formula	symmetry	case	theory	remark	result	expt.
Cs2TiBr4I2	C2/m	lattice fixed to that of Rb2TiBr4I2	PBEsol	-	calculated smallest valence-to-conduction band gap at the same k-point 1.102 eV	-
Mg3WO6	R3	-	B1WC	-	calculated smallest valence-to-conduction band gap at the same k-point 4.958 eV	-
ZnAs2	Pna21	-	r2SCAN	-	calculated smallest valence-to-conduction band gap at the same k-point 1.405 eV	ZnAs2 (P21/c): band gap = 0.92 eV
Zn2Ge2PAs3	C2	-	PBEsol	-	calculated smallest valence-to-conduction band gap at the same k-point 0.394 eV	-
LuTaN2O	P4mm	at 10 GPa	PBEsol	-	calculated smallest valence-to-conduction band gap at the same k-point 1.153 eV	-
K2LiGaF6	Fm-3m	at 10 GPa	revPBE0	-	calculated smallest valence-to-conduction band gap at the same k-point 10.55 eV	-
YbOCl	R-3m	-3% [11-20] uniaxial strain	HSE06+D3	4f levels left out	calculated smallest valence-to-conduction band gap at the same k-point 6.505 eV; mh* (harmonic average over directions) 1.799 m0; E_strained − E_unstrained 6.947 meV per atom; uniaxial stress (tension positive) -4.039 GPa	-
YTaN2O	P4mm	at p = 2.5 GPa	PBEsol	-	calculated smallest valence-to-conduction band gap at the same k-point 1.164 eV	YTaN2O (alloy, Pnma) at ambient pressure: band gap = 2.1 eV (diffuse reflectance)
ordered Sn0.2Ge0.8Te	Cm	uniaxially strained by +2% along [100], zero transverse strain	mBJ	-	calculated smallest valence-to-conduction band gap at the same k-point 0.491 eV	-
Ga3Al3Sb2PAs3	Cm	+3% [100] uniaxial strain	SCAN	-	calculated smallest valence-to-conduction band gap at the same k-point 1.123 eV	-
Pb2ZnS2Se	Cmc21	-	N12-SX	-	calculated smallest valence-to-conduction band gap at the same k-point 2.303 eV	-
AsGaO2S	P4mm	-	HSE06	-	calculated smallest valence-to-conduction band gap at the same k-point 2.831 eV; mh* (harmonic average over directions) 0.537 m0	-
ZnInAsTe	R3m	-	optPBE-vdW	doubtful: the gap is so narrow that the bands may be crossed or inverted	calculated smallest valence-to-conduction band gap at the same k-point 0.083 eV	-
stannite Cu2ZnGeSe4	I-42m	-	CAM-B3LYP	-	calculated smallest valence-to-conduction band gap at the same k-point 3.405 eV	Cu2ZnGeSe4 (I-4): band gap = 1.38 eV (powder, diffuse reflectance)
4H-GeC	P63mc	-	r²SCAN+D3(BJ)-ATM	-	calculated smallest valence-to-conduction band gap at the same k-point 3.565 eV	-
Rb4HfTe4	I-42m	-	r2SCAN	-	calculated smallest valence-to-conduction band gap at the same k-point 2.505 eV	-
C4H9PO4Se	Pc	at 2 GPa	HLE16	-	calculated smallest valence-to-conduction band gap at the same k-point 3.930 eV	-
anatase TiO2	I41/amd	-	optB88-vdW	-	calculated smallest valence-to-conduction band gap at the same k-point 2.352 eV	smallest direct gap = 3.98 eV (anatase, experiment quoted from earlier work)
IrSnTe	P21/c	-	r²SCAN+rVV10	-	calculated smallest valence-to-conduction band gap at the same k-point 0.913 eV	-
C10H6S2	P-1	-	rVV10	-	calculated smallest valence-to-conduction band gap at the same k-point 2.342 eV	-
C10H10AuN2S8	P-1	-	HSE06+D3(BJ)	-	calculated smallest valence-to-conduction band gap at the same k-point 0.418 eV	-
SrPbSn2O6	I-42m	-	r²SCANh	-	calculated smallest valence-to-conduction band gap at the same k-point 3.550 eV; median energy of optical transitions 8.893 eV	-
Rb2CaF2I2	I4/mmm	-	DD-r²SCANH	-	calculated smallest valence-to-conduction band gap at the same k-point 6.775 eV	-
C3H3IO2	Cmce	at p = 1 GPa	HSE06+D3(BJ)	-	calculated smallest valence-to-conduction band gap at the same k-point 3.538 eV	-
Sr2CrTaO6	P4/mbm	alternating spin-up and spin-down (100) planes	B1WC	-	calculated smallest valence-to-conduction band gap at the same k-point 2.317 eV; maximum local spin moment 2.725 μB	-
InGaPAs	Pmm2	(001) in-plane biaxial strain of +1.6%	HSE06	-	calculated smallest valence-to-conduction band gap at the same k-point 1.058 eV; E_strained − E_unstrained 4.020 meV per atom; average in-plane stress (tensile positive) 1.652 GPa	-
ordered CrS1.5Se0.5	P3m1	(0001) in-plane biaxial strain of +0.5%	HSE12	-	calculated smallest valence-to-conduction band gap at the same k-point 0.853 eV	-
C28H30O2S2	P-1	at 1 GPa	DD-RSH-CAM	-	calculated smallest valence-to-conduction band gap at the same k-point 2.522 eV	-
BiSbTe3	-	sheet	HSEsol	-	calculated smallest valence-to-conduction band gap at the same k-point 1.392 eV	-
Sc6TeO12	R-3	at p = 8 GPa	GW (G₀W₀@PBE)	-	calculated smallest valence-to-conduction band gap at the same k-point 6.077 eV; median energy of optical transitions 10.61 eV	-
C14H10Al2Cl4O4	P-1	-	DD-RSH-CAM+SOC	-	calculated smallest valence-to-conduction band gap at the same k-point 6.002 eV	-
Pb2Mg6Se4Te3S	Fmm2	(001) in-plane biaxial strain of -3%	HSE06	-	calculated smallest valence-to-conduction band gap at the same k-point 2.088 eV; E_strained − E_unstrained 6.247 meV per atom; average in-plane stress (tensile positive) -1.100 GPa	-